Benchmark for CH6O8P2Pu (P21/c)

Volume
- calculated, r²SCAN+rVV10: 9.65 Å³/atom
- lab: 9.93 Å³/atom (100 K, diffraction)